First-principles data

YbHf2Ta3Ge3 (space group I4/mmm); r²SCAN; density: 12.46 g/cm³; cohesive energy: 6.18 eV/atom; states at Fermi level: 0.44 per eV per atom
Ca3MgNi6B2 (space group R-3m); r²SCAN; density: 5.04 g/cm³; energy above competing phases: 29 meV/atom; cohesive energy: 4.30 eV/atom; states at Fermi level: 0.49 per eV per atom
Cs4Sb2I3Cl9 (space group P4mm); HSEsol; formation energy: -1.4 eV/atom
Fe5O8 (space group C2); r²SCAN; net magnetic moment: 0.0 μB/atom
Na2Eu2ZnO5 (space group P3m1); r²SCAN (remark: the magnetic order is undecided); net magnetic moment: 1.2 μB/atom
MgSiF6 (space group I4/m); r²SCAN; formation energy: -3.6 eV/atom
TaCoSi (space group Cmcm), spin-unpolarized; r²SCAN; volume: 13 Å³/atom
beta-BaZn2P2; PBE; volume: 22 Å³/atom; vs measured: volume = 21.37 Å³/atom (diffraction)
Lu2WO6 (space group P2/c); the Bethe-Salpeter equation (on r2SCAN's bands); binding energy of the lowest singlet exciton by the Bethe-Salpeter equation: 1.019 eV; height of the first bright exciton above the lowest singlet: 215 meV; separation of the lowest singlet from the first that isn't dark: 5 meV; total oscillator strength of the first bright exciton: 0.11 per nm³; best-polarised oscillator strength of the first bright exciton: 0.3 per nm³; height of the lowest singlet exciton above the lowest triplet: 270.8 meV
NaSmTiO4 (space group P4/nmm); r²SCAN; formation energy: -3.2 eV/atom
NaMn4O8 (space group C2/m); r²SCAN; formation energy: -2.0 eV/atom
MgSb2O6 (space group P-31m); r2SCAN+rVV10; net magnetic moment: 0.0 μB/atom
HgF (space group I4/mmm); r²SCAN; theoretical band gap: 1.9 eV
UCoSbAs (space group P4/nmm); the learned potential PET-OMATPES, at its own relaxed structure and not DFT's; volume in a learned potential, at its own relaxed structure: 20.18 Å³ per atom; formation energy in a learned potential, at its own relaxed structures: -0.604 eV per atom; energy above rivals in a learned potential, at its own relaxed structures: 42 meV per atom
V4Al (space group I4/m); r²SCAN; density: 5.44 g/cm³; cohesive energy: 4.67 eV/atom; states at Fermi level: 0.83 per eV per atom
NaLiSe (space group P4/nmm); r²SCAN; density: 3.02 g/cm³; energy above competing phases: -12 meV/atom; cohesive energy: 3.09 eV/atom